Calculated properties

According to r2SCAN meta-GGA, HfO2 [P42/nmc] (-1.2% biaxial strain in the (001) plane) has a calculated E$_g$ (direct) of 5.387 eV. In experiments on unstrained HfO2 (phase not stated), the smallest direct gap is 5.9 eV.
At the GLLB-SC level, C1 F2 N2 Sr2 [No. 164] (+1% uniaxial strain along [1-100], other dimensions held) shows a calculated E$_g$ (direct) of 7.298 eV.
According to rVV10, tantalum pentoxide (Ta$_2$O$_5$) [No. 12] (-2% biaxial strain in the (100) plane) has a calculated E$_g$ (direct) of 3.458 eV. In experiments on unstrained Ta2O5 (Amm2), the band gap is 4.0 eV (powder, diffuse reflectance).
According to evGW@r2SCAN, aluminum phosphide (AlP) [No. 136] (+3% biaxial strain in the (100) plane, other dimensions held) has a calculated E$_g$ (direct) of 2.784 eV. As measured, unstrained AlP (cubic, F-43m) has a smallest direct gap of 3.6 eV (4.2 K, at Γ point).
According to DD-r2SCANH+SOC, Mg4 O1 Te3 [No. 160] has a calculated E$_g$ (direct) of 1.997 eV.
At the DD-r2SCANH level, chalcopyrite Ga$_{0.5}$Al$_{0.5}$N shows a calculated E$_g$ (direct) of 4.842 eV.
According to HSE06 hybrid DFT, ordered Ca$_2$AuAs$_{0.5}$P$_{0.5}$ [No. 10] has a calculated E$_g$ (direct) of 0.626 eV.
According to HSE06 hybrid DFT, Bi1 K3 O9 Ta2 [No. 164] has a calculated E$_g$ (direct) of 3.284 eV.
At the DFT-LDA level, GaAl2B2P5 [R3m] (on the lattice of GaAl2B2As5) shows a calculated E$_g$ (direct) of 0.780 eV.
According to r2SCAN meta-GGA, CuAu-I Ga$_{0.5}$Al$_{0.5}$As (-1.5% biaxial strain in the (100) plane) has a calculated E$_g$ (direct) of 1.455 eV.
According to GW (G0W0@r2SCAN), Au1 Li1 Sc1 Tl1 [No. 216] has a calculated E$_g$ (direct) of 1.200 eV.
At the DFT (PBEsol) level, ilmenite-type ZnSiO3 [R-3] shows a calculated E$_g$ (direct) of 4.077 eV.
According to B1WC, magnesium telluride (MgTe) [No. 216] has a calculated E$_g$ (direct) of 3.234 eV. When MgTe (F-43m) is measured, the band gap is 3.6 eV.
According to PBEsol0, As2 B1 Rb3 [No. 15] has a calculated E$_g$ (direct) of 3.041 eV.
According to HSE06+D3, β-gallium selenide [No. 194] (+2% biaxial strain in the (10-10) plane) has a calculated E$_g$ (direct) of 1.901 eV. When unstrained GaSe (P63/mmc) is measured, the smallest direct gap is 1.97 eV (powder, diffuse reflectance).
At the r2SCAN+D3(BJ)-ATM level, ordered MgSn$_{0.5}$Ge$_{0.5}$N$_2$ [No. 31] (-1.5% uniaxial strain along [100]) shows a calculated E$_g$ (direct) of 1.970 eV.
According to DD-RSH-CAM, ordered In$_{0.5}$GaAl$_{0.5}$O$_3$ [No. 148] has a calculated E$_g$ (direct) of 6.202 eV.
According to HSE06 hybrid DFT, ordered Rb$_{0.5}$Na$_{0.5}$CaAs$_{0.5}$Sb$_{0.5}$ [No. 99] has a calculated E$_g$ (direct) of 1.559 eV.
At the DFT-LDA level, β-SrCN2 [R-3m] (at 8 GPa) shows a calculated E$_g$ (direct) of 3.979 eV.
According to DD-r2SCANH, rutile SnO2 [P42/mnm] (+1.5% shear strain between [100] and [001]) has a calculated E$_g$ (direct) of 3.705 eV. Measurements on unstrained SnO2 (rutile, P42/mnm) find a band gap of 3.8 eV (powder, UV-vis-NIR diffuse reflectance).
At the DFT (PBEsol) level, Bi1 Cs2 I6 In1 [No. 148] shows a calculated E$_g$ (direct) of 0.462 eV.
At the HSE06 hybrid DFT level, Ag2 K1 O4 V1 [No. 121] (at 2.5 GPa) shows a calculated E$_g$ (direct) of 2.458 eV.
According to MN15, potassium fluoroselenite (KSeO$_2$F) [No. 11] has a calculated E$_g$ (direct) of 7.202 eV.
At the PBEsol+D3 level, wurtzite CdSe [P63mc] shows a calculated E$_g$ (direct) of 0.620 eV. As measured, it has a band gap of 1.73 eV (wurtzite).
According to DD-RSH-CAM, F5 Ga1 In2 [No. 107] (-1% uniaxial strain along [110]) has a calculated E$_g$ (direct) of 4.743 eV.
At the QSGW level, ordered Sn$_{0.5}$Si$_{0.5}$O$_2$ [No. 65] (-1.5% biaxial strain in the (001) plane) shows a calculated E$_g$ (direct) of 5.909 eV.
At the GLLB-SC level, BaSrBi2S5 [Cm] (+1.2% shear strain between [100] and [010]) shows a calculated E$_g$ (direct) of 2.713 eV.
At the DD-r2SCANH level, B3 N2 P1 [No. 119] shows a calculated E$_g$ (direct) of 2.797 eV.
At the DFT-LDA level, F1 Na3 Te1 [No. 221] (+3.6% uniaxial strain along [111], other dimensions held) shows a calculated E$_g$ (direct) of 2.071 eV.
According to DFT (PBEsol), h-BN-type magnesium oxide (at 4 GPa) has a calculated E$_g$ (direct) of 3.426 eV. As measured, MgO (Fm-3m) at ambient pressure has a band gap of 7.8 eV.
According to HSE06 hybrid DFT, ordered In$_{0.8}$Al$_{0.2}$As [No. 119] has a calculated E$_g$ (direct) of 0.749 eV.
At the r2SCAN meta-GGA level, As2 Ba1 Hg1 Sr1 [No. 36] shows a calculated E$_g$ (direct) of 0.423 eV.